At the HSE06@PBE level, vacancy-ordered double perovskite Cs2SnCl6 (Fm-3m) shows a calculated band gap of 4.03 eV. Measurements on it find an optical gap of 3.97 eV (cubic vacancy-ordered double perovskite, powder, UV-visible reflectance/absorption).